Simulation summary

We ran DFT (PBE) on NaAgSe (#129) (+1.5% biaxial strain in the (001) plane) (remark: doubtful: the pseudopotential, basis or grid may have caused an error; without LO-TO splitting) and found that its top zone-centre optical mode is 165 cm⁻¹. When a two-dimensional crystal of MoSeTe (+1.2% biaxial strain in its plane) is calculated with DFT (PBEsol) (remark: without LO-TO splitting), the top zone-centre optical mode is 323 cm⁻¹. When CsNaH2O2 (Pm) is calculated with MACE-MPA-0 (machine-learned potential) (remark: doubtful: it relaxed to a cell whose proportions differ from the given one's by over 8%; without LO-TO splitting), the top zone-centre optical mode is 3706 cm⁻¹. When SnMoS2Se2 (#187) (+3% biaxial strain in the (0001) plane, other dimensions held) is calculated with rev-vdW-DF2 (remark: without LO-TO splitting), the top zone-centre optical mode is 339 cm⁻¹. When TiN (Fm-3m) (on the lattice of InN) is calculated with revPBE (remark: without LO-TO splitting), the top zone-centre optical mode is 124 cm⁻¹. We ran r2SCAN meta-GGA on CrSi2 (#181) (remark: without LO-TO splitting) and found that its top zone-centre optical mode is 491 cm⁻¹. As measured, it has a highest zone-centre phonon of 456 cm⁻¹ (the highest Raman-active mode, at 295 K, by Raman spectroscopy, on a single crystal). When β-LiAl (Fd-3m) (-0.75% biaxial strain in the (001) plane) is calculated with revPBE (remark: without LO-TO splitting), the top zone-centre optical mode is 387 cm⁻¹. We ran PET-MAD-S 1.6 (machine-learned potential) on Na2InClBr2 (#156) (remark: without LO-TO splitting) and found that its top zone-centre optical mode is 198 cm⁻¹. When CsPbClBr2 (#123) is calculated with WC (remark: without LO-TO splitting), the top zone-centre optical mode is 155 cm⁻¹. We ran rVV10 on B2NP (P-3m1) (remark: without LO-TO splitting) and found that its top zone-centre optical mode is 701 cm⁻¹. When PtPd4RuSi3 (#6) is calculated with SevenNet-0 (machine-learned potential) (remark: without LO-TO splitting), the top zone-centre optical mode is 341 cm⁻¹. We ran PET-OMat-S (machine-learned potential) on Zn3InPAs2 (#187) (remark: without LO-TO splitting) and found that its top zone-centre optical mode is 335 cm⁻¹. When MoRuSi (#216) is calculated with DFT (PBEsol) (remark: without LO-TO splitting), the top zone-centre optical mode is 315 cm⁻¹. We ran SevenNet-0 (machine-learned potential) on CrTaN2 (#123) (remark: without LO-TO splitting) and found that its top zone-centre optical mode is 450 cm⁻¹. When ordered Ge0.5Si0.5S2 (#115) is calculated with r²SCAN+rVV10 (remark: without LO-TO splitting), the top zone-centre optical mode is 625 cm⁻¹. We ran DFT (PBEsol) on L12 Co3Pt (at 5 GPa) (remark: without LO-TO splitting) and found that its top zone-centre optical mode is 236 cm⁻¹. We ran DFT (PBE) on Tl2InGaSe4 (#121) (+3% uniaxial strain along [001]) (remark: without LO-TO splitting) and found that its top zone-centre optical mode is 232 cm⁻¹. When AuAlCl2Br2 (#8) is calculated with PET-OMAD-S+D3(BJ) (machine-learned potential) (remark: without LO-TO splitting), the top zone-centre optical mode is 456 cm⁻¹. We ran DFT (PBEsol) on SnS (#62) (-2.4% biaxial strain in the (010) plane) (remark: without LO-TO splitting) and found that its top zone-centre optical mode is 284 cm⁻¹. When HfTiVN3 (#107) is calculated with MACE-MPA-0 (machine-learned potential) (remark: without LO-TO splitting), the top zone-centre optical mode is 602 cm⁻¹. We ran DFT (PBEsol) on Ga2AlAs3 (#156) (+0.8% biaxial strain in the (0001) plane) (remark: without LO-TO splitting) and found that its top zone-centre optical mode is 360 cm⁻¹. We ran r²SCAN+rVV10 on 3R-MoS2 (R3m) (remark: without LO-TO splitting) and found that its top zone-centre optical mode is 469 cm⁻¹. Experiment gives MoS2 (P63/mmc) a highest zone-centre phonon of 470 cm⁻¹ (300 K, infrared reflectivity). We ran PET-MAD-S 1.6 (machine-learned potential) on BaAl2HfO6 (#123) (at 5 GPa) (remark: without LO-TO splitting) and found that its top zone-centre optical mode is 902 cm⁻¹. When CoCu2 (#225) is calculated with SevenNet-0 (machine-learned potential) (remark: without LO-TO splitting), the top zone-centre optical mode is 204 cm⁻¹. When InSi2SbO8 (#119) is calculated with PET-MAD-S 1.6 (machine-learned potential) (remark: without LO-TO splitting), the top zone-centre optical mode is 1023 cm⁻¹. We ran DFT (PBE) on C (Fd-3m) (-3% uniaxial strain along [001], other dimensions held) (remark: without LO-TO splitting) and found that its top zone-centre optical mode is 1345 cm⁻¹. Experiment gives unstrained C (diamond, Fd-3m) a highest zone-centre phonon of 1332 cm⁻¹ (single crystal, Raman). We ran DFT (PBE) on InGaPAs (#115) (remark: without LO-TO splitting) and found that its top zone-centre optical mode is 330 cm⁻¹. We ran PET-OMAD-S (machine-learned potential) on CuAu-ordered CuInS2 (#115) (-2% uniaxial strain along [100]) (remark: without LO-TO splitting) and found that its top zone-centre optical mode is 302 cm⁻¹. In the lab, unstrained CuInS2 (I-42d) shows a highest zone-centre phonon of 328 cm⁻¹ (infrared spectroscopy). We ran PET-MAD-S 1.6 (machine-learned potential) on tetragonal WO3 (#129) (+3% uniaxial strain along [110], other dimensions held) (remark: without LO-TO splitting) and found that its top zone-centre optical mode is 964 cm⁻¹. We ran MACE-MPA-0 (machine-learned potential) on MnRuPtPd (#47) (remark: not the ground state; without LO-TO splitting) and found that its top zone-centre optical mode is 193 cm⁻¹. We ran SevenNet-0 (machine-learned potential) on TiYAl2O6 (P-3m1) (remark: without LO-TO splitting) and found that its top zone-centre optical mode is 671 cm⁻¹. We ran PET-MAD-S 1.6 (machine-learned potential) on Sc2InN3 (#71) (at 4 GPa) (remark: without LO-TO splitting) and found that its top zone-centre optical mode is 570 cm⁻¹.